Simulation summary

DFT (LDA) run on beta-Mn2V2O7 (C2/m), (010) surface, 12.8 Å film finished: electron affinity = 4.70 eV; vs measured: Mn2V2O7 (phase not stated): electron affinity 3.9 eV (film, n-type, undoped, UPS and optical gap)
DFT-r2SCAN run on Mg2H2O3 (P-3m1), 2D slab, 1 layer finished: electron affinity = 0.61 eV
DFT-PBEsol run on Bi2O2Se(101) slab (I4/mmm), 11.1 Å film finished: electron affinity = 3.28 eV
r2SCAN+rVV10 run on t-HfO2(100) slab, 9.0 Å film finished: electron affinity = 1.73 eV; vs measured: HfO2 (phase not stated): electron affinity 2.7 eV
HSE06@PBE run on GaP(110) slab, 7.8 Å film finished: electron affinity = 3.85 eV; vs measured: electron affinity 3.74 eV ((110) face, photoemission ionisation energy less the band gap)
PBE+D3 run on Ga2CaP2(11-20) slab (P6_3/mmc), 7.7 Å film finished: electron affinity = 3.56 eV
DFT-PBE run on In2O3(100) slab (C2/m), 17.4 Å film finished: electron affinity = 5.49 eV; vs measured: In2O3 (Ia-3): electron affinity 4.5 eV
r2SCAN+rVV10 run on cubic RuTe2(001) slab, 12.8 Å film finished: electron affinity = 4.54 eV